Computed values

Task: estimate the SOGGA11 result for wurtzite boron monophosphide (space group P6$_{3}$mc) (-3.6% uniaxial strain along [0001], other dimensions held) (remark: without LO-TO splitting).
Answer: highest phonon wavenumber at q = 0 (without LO–TO splitting) 848 1/cm
Measurements on unstrained BP (zinc blende, F-43m) find a highest zone-centre phonon of 794 cm⁻¹ (300 K, Raman scattering).

Q: What does HSE06 give for Pd$_{2}$In$_{3}$ (space group P-3m1) (remark: doubtful: the k-mesh, or the interpolation on it, may be too coarse; without LO-TO splitting)?
A: The highest phonon wavenumber at q = 0 (without LO–TO splitting) is 185 1/cm.

Q: What does PET-OMat-S+D3(BJ) (machine-learned potential) give for NaMg$_{3}$ZnPAs$_{2}$ (space group Pmm2) (remark: without LO-TO splitting)?
A: The highest phonon wavenumber at q = 0 (without LO–TO splitting) is 336 1/cm.

Task: estimate the r²SCAN result for LiSi2P3 (space group Imm2) (+0.75% shear strain between [001] and [100]) (remark: without LO-TO splitting).
Answer: highest phonon wavenumber at q = 0 (without LO–TO splitting) 526 1/cm

Q: What does PBEsol give for TiSi3C4 (space group Amm2) (+2% biaxial strain in the (001) plane) (remark: without LO-TO splitting)?
A: The highest phonon wavenumber at q = 0 (without LO–TO splitting) is 784 1/cm.

Q: What does PBEsol give for TaNb$_{3}$C$_{2}$As$_{2}$ (space group P3m1) (remark: without LO-TO splitting)?
A: The highest phonon wavenumber at q = 0 (without LO–TO splitting) is 635 1/cm.

Task: estimate the SevenNet-0+D3(BJ) (machine-learned potential) result for KNa$_{2}$SbO$_{4}$ (space group I-42m) (remark: without LO-TO splitting).
Answer: highest phonon wavenumber at q = 0 (without LO–TO splitting) 702 1/cm

Q: What does MACE-MPA-0 (machine-learned potential) give for NiSnF$_{6}$ (space group R-3) (at 2.5 GPa) (remark: without LO-TO splitting)?
A: The highest phonon wavenumber at q = 0 (without LO–TO splitting) is 602 1/cm.